How well do first-principles methods describe zinc-blende AgO?

### Volume
| source | value | notes |
|---|---|---|
| r²SCAN | 15.73 Å³/atom | calculated |
| experiment | 13.96 Å³/atom | diffraction |